{"formula": "CaCu2Ge2", "sg": "I4/mmm", "xc": "phonons alone in r²SCAN, at 300 K", "electron MFP at room temperature from r²SCAN [nm]": 12.9}
{"formula": "SrZn2Al2", "sg": "I4/mmm", "xc": "r²SCAN", "ρph(300 K) along the best-conducting direction (r2SCAN) [μΩ cm]": 9.65, "resistivity anisotropy ρ_max/ρ_min (r2SCAN)": 1.3, "phonon-limited resistivity at 77 K from the Ziman formula (r2SCAN) [μΩ cm]": 1.48, "temperature coefficient of the phonon-limited resistivity at room temperature in r2SCAN [% per K]": 0.37, "Drude momentum relaxation time at room temperature calculated with r²SCAN [fs]": 12.9, "ħω_p (r²SCAN) [eV]": 6.02}
{"formula": "Ba2FeTaO6 (barium iron tantalate)", "sg": "P4/mmm", "case": "transition: Néel", "xc": "r²SCAN fit to orders, Monte Carlo", "Néel temperature from energy mapping [K]": 485}
{"formula": "LiBa4B3N6", "sg": "R3m", "xc": "r²SCAN", "cell volume per atom [Å3/atom]": 17.6}
{"formula": "Ta4CoSi", "sg": "P4/mcc", "xc": "r²SCAN+rVV10", "total solar absorptance of a smooth, flat surface [%]": 43, "Q_LSP (−ε′/ε″) at 633 nm": 0.00, "reflectance at 633 nm [%]": 54}
{"formula": "BaPtZn2", "sg": "Cmcm", "xc": "r²SCAN", "electron-phonon resistivity at room temperature along the direction of highest conductivity [μΩ cm]": 22.92}
{"formula": "Ca3PdO4", "sg": "Cmmm", "xc": "r²SCAN+rVV10", "E_f [eV/atom]": -2.57}
{"formula": "Zn2(BO3)(OH)", "sg": "P2_1", "xc": "TASK", "computed Eg,dir^TASK − Eg,fund^TASK [eV]": 0.18}
{"formula": "smirnite (Bi2O2(TeO3))", "xc": "r²SCAN", "calculated density [g/cm³]": 7.75, "energy relative to the most stable decomposition products [meV/atom]": -25, "atomization energy per atom [eV/atom]": 3.90, "measured": "density 7.78 g/cm³ (smirnite, specific gravity)"}
{"formula": "LiBiSe2", "sg": "Fdd2", "xc": "r²SCAN+rVV10", "E_f [eV/atom]": -0.80}
{"formula": "Hf2SiAsTe2", "sg": "P-4m2", "xc": "r²SCAN", "electron-phonon resistivity at 300 K [μΩ cm]": 16.6}
{"formula": "HfNbS4", "sg": "P2/m", "xc": "r²SCAN", "total magnetic moment per atom [μ_B/atom]": 0.00}
{"formula": "LiAgGe2Te3", "sg": "R3m", "case": "gap: HSE06, wavelength: 589, thickness: 500", "xc": "r²SCAN+rVV10 with independent particles and HSE06's gap, at long wavelengths", "independent-particle refractive index in the long-wavelength limit": 4.91, "zero-frequency birefringence at the independent-particle level": 0.547}
{"formula": "Ac3GaO6", "sg": "P2_1/c", "xc": "DD-r²SCANH with spin-orbit coupling", "DD-r2SCANH minimum direct gap minus fundamental gap [eV]": 0.28}
{"formula": "Th2ScB6C3", "sg": "P6/mmm", "xc": "r²SCAN", "total magnetic moment per atom [μ_B/atom]": 0.00}
{"formula": "Sr3Cd2", "sg": "P4/mbm", "xc": "r²SCAN, from the optical spectrum", "plasma frequency ωp of the free electrons [eV]": 3.18}
{"formula": "ThPd2Ge2", "sg": "I4/mmm", "case": "element: Ge", "xc": "PBEsol, harmonic", "single-axis r.m.s. vibration amplitude of germanium at 298 K calculated with the PBEsol functional [Å]": 0.092}
{"formula": "RaAu", "sg": "Cmcm", "xc": "isotropic Eliashberg theory in PBEsol", "superconducting critical temperature Tc from the isotropic Eliashberg equations [K]": 0.0}
{"formula": "Zr2S3", "sg": "C2/m", "xc": "r²SCAN", "total magnetic moment per atom [μ_B/atom]": 0.00}
{"formula": "Pb3(AsO4)2 (lead orthoarsenate)", "sg": "R-3m", "xc": "r²SCAN+rVV10", "cell volume per atom [Å3/atom]": 14.2, "measured": "Pb3(AsO4)2 (P21/c): volume 15.04 Å³/atom (diffraction)"}
{"formula": "BaGa2PH2", "sg": "C2/m", "xc": "r²SCAN", "calculated density [g/cm³]": 4.53, "atomization energy per atom [eV/atom]": 3.14, "DOS at the Fermi level [per eV per atom]": 0.107}
{"formula": "RhPtP", "sg": "F-43m", "case": "pair: Pt Rh", "xc": "a learned potential", "minimum energy cost of exchanging two atoms (MLIP) [eV]": 0.05, "E(lowest other small-cell ordering) − E(this ordering) by MLIP [meV/atom]": -1}
{"formula": "Bi2SiO5 (bismuth metasilicate)", "sg": "Cmc2_1", "xc": "r²SCAN", "ε∞": 4.55, "frequency of the lowest-lying optic mode at the zone centre [cm^-1]": 56, "max. Gamma-point phonon frequency (incl. LO/TO splitting) [cm^-1]": 1075}
{"formula": "CsSrPS4", "sg": "Pnma", "xc": "r²SCAN+rVV10", "total magnetic moment per atom [μ_B/atom]": 0.00}